Calculated properties

Crystal  Space group  System  Method  Volume [Å³ per atom]  observed
GdAgGe  P-62m  +0.8% biaxial strain in the (0001) plane  PET-OMat-S (machine-learned potential)  22  unstrained GdAgGe (P-62m): volume = 20.92 Å³/atom (diffraction)